Simulation summary

We ran r2SCAN meta-GGA on RbNaPtH2 (#160) and found that its conduction-band effective mass is 0.54 m_e.
We ran HSE06 hybrid DFT on MnAlSn (#107) and found that its computed bandgap energy is 1.76 eV.
In experiments on LaScO3 (Pnma), the refractive index is 2.11 (film, ellipsometry at 400 nm). When LaScO3 (R-3) (on the lattice of LaYO3) is calculated with HSE06+BSE (remark: doubtful), the lowest direct exciton binding energy is 0.721 eV, the E_opt (first bright exciton) is 4.749 eV and the real part of the complex refractive index at 589 nm with excitonic effects is 2.156.
When SnPbCl2I2 (#2) is calculated with DFT-LDA, the mean atomic volume is 32.3 A^3/atom.